Calculations on KAsSe2 (space group Cc) with vdW-DF2 yield a formation enthalpy of -0.68 eV atom⁻¹.

Calculations on double perovskite Ba2EuSbO6 with r²SCAN+rVV10 yield a formation enthalpy of -2.83 eV atom⁻¹.

Calculations on W10O29 (space group P2/m, #10) with rev-vdW-DF2 yield a formation enthalpy of -2.27 eV atom⁻¹. Experimentally, it has a formation enthalpy of -2.15 eV/atom (monoclinic).

With vdW-DF-cx, we obtain for potassium hydride (space group Fm-3m, #225) a formation enthalpy of -0.27 eV atom⁻¹. As measured, it has a formation enthalpy of -57.7 kJ/mol (rock-salt, 298 K).

With BEEF-vdW, we obtain for half-Heusler niobium iron antimonide a formation enthalpy of -0.25 eV atom⁻¹.

With BEEF-vdW, we obtain for C14 ScFe2 (space group P63/mmc) a formation enthalpy of -0.24 eV atom⁻¹.

With vdW-DF2, we obtain for Mn3Al2Si3O12 (space group Ia-3d) a formation enthalpy of -2.66 eV atom⁻¹. Experimentally, Mn3Al2Si3O12 (Ia-3d) has a formation enthalpy of -5693.6 kJ/mol (spessartine, 298 K).

Calculations on γ′-trinickel aluminide (space group Pm-3m, #221) (structure relaxed at the r²SCAN level) with RPA yield a formation enthalpy of -0.43 eV atom⁻¹. As measured, Ni3Al (Pm-3m) has a formation enthalpy of -153.1 kJ/mol, or -0.3967 eV/atom.

With DFT (PBEsol), we obtain for alpha-manganese sulfate a formation enthalpy of -1.46 eV atom⁻¹. In experiments on it, the formation enthalpy is -254.6 kcal/mol (298 K, evaluated from literature data).

Calculations on CsSbSe2 (space group P21/c, #14) with MS2 yield a formation enthalpy of -0.76 eV atom⁻¹.

With DFT (r2SCAN), we obtain for orthorhombic germanium monosulfide a formation enthalpy of -0.26 eV atom⁻¹. In the lab, it shows a formation enthalpy of -69 kJ/mol (orthorhombic).

With optB86b-vdW, we obtain for BSb (space group F-43m) a formation enthalpy of 0.36 eV atom⁻¹.

With optB86b-vdW, we obtain for rutile germanium dioxide a formation enthalpy of -1.79 eV atom⁻¹. In experiments on it, the formation enthalpy is -580.1 kJ/mol (298.15 K).

With revPBE+D3, we obtain for Cs3Nb2AsSe11 (space group Cc) a formation enthalpy of -0.69 eV atom⁻¹.

With vdW-DF2, we obtain for γ-lithium aluminate a formation enthalpy of -3.14 eV atom⁻¹. In experiments on LiAlO2 (P41212), the formation enthalpy is -1190 kJ/mol (298 K, Kubaschewski's thermochemical tables).

Calculations on Tl2BiP2S7 (space group C2/c, #15) with r²SCAN+D4 yield a formation enthalpy of -0.49 eV atom⁻¹.

With r²SCAN+rVV10, corrected for spin-orbit coupling, we obtain for FeSb2O4 (space group P42/mbc, #135) a formation enthalpy of -1.41 eV atom⁻¹.

With optB86b-vdW, we obtain for rock-salt tantalum nitride a formation enthalpy of -1.05 eV atom⁻¹. Measurements on TaN (hexagonal) find a formation enthalpy of -251 kJ/mol (298 K).

With DFT (PBEsol), we obtain for lithium thioindate (space group Pna21, #33) a formation enthalpy of -0.95 eV atom⁻¹.

With r²SCAN+D3, we obtain for rock-salt CsH (space group Fm-3m) a formation enthalpy of -0.29 eV atom⁻¹. Measurements on it find a formation enthalpy of -54.2 kJ/mol (rock-salt, 298 K).

With revPBE, we obtain for hexagonal Laves phase YOs2 a formation enthalpy of -0.29 eV atom⁻¹. In the lab, it shows a formation enthalpy of -74.4 kJ/mol (powder, direct synthesis calorimetry at 1473 K).

With OFR2, we obtain for orthorhombic platinum silicide a formation enthalpy of -0.66 eV atom⁻¹. As measured, it has a formation enthalpy of -120 kJ/mol (298.15 K).

Calculations on zinc-blende manganese sulfide with LAK yield a formation enthalpy of -1.25 eV atom⁻¹. As measured, it has a formation enthalpy of -47.6 kcal/mol, or -1.03 eV/atom (β, sphalerite, 298 K).

With rVV10, we obtain for zircon-type ZrSiO4 a formation enthalpy of -3.30 eV atom⁻¹. When it is measured, the formation enthalpy is -2024 kJ/mol (298 K, NIST-JANAF thermochemical tables).

With B3LYP, we obtain for NaCl-type tin telluride a formation enthalpy of -0.23 eV atom⁻¹. In experiments on it, the formation enthalpy is -0.314 eV per atom (give or take 0.043, at 298 K, by mass spectrometry of the vapour).

With revTPSS, we obtain for Mo2BC (space group Cmcm) a formation enthalpy of -0.34 eV atom⁻¹.

Calculations on beta1-trinickel silicide with revTPSS yield a formation enthalpy of -0.54 eV atom⁻¹. In the lab, Ni3Si (Pm-3m) shows a formation enthalpy of -149 kJ/mol, or -0.386 eV/atom (298 K).

Calculations on Cs2HgSe2 (space group Pbam) with r²SCAN0 yield a formation enthalpy of -1.11 eV atom⁻¹.

With r²SCAN, corrected for spin-orbit coupling, we obtain for rock-salt strontium telluride a formation enthalpy of -2.03 eV atom⁻¹.

With RPBE, we obtain for LuFe2O4 (space group R-3m) a formation enthalpy of -1.87 eV atom⁻¹.

With DFT (PBEsol), we obtain for rock-salt BaSe (space group Fm-3m) a formation enthalpy of -2.07 eV atom⁻¹. Experiment gives BaSe (Fm-3m) a formation enthalpy of -364 kJ/mol (cubic).

With BLYP, we obtain for PbCl2-type ThS2 (space group Pnma) a formation enthalpy of -2.06 eV atom⁻¹. In the lab, it shows a formation enthalpy of -627 kJ/mol (orthorhombic).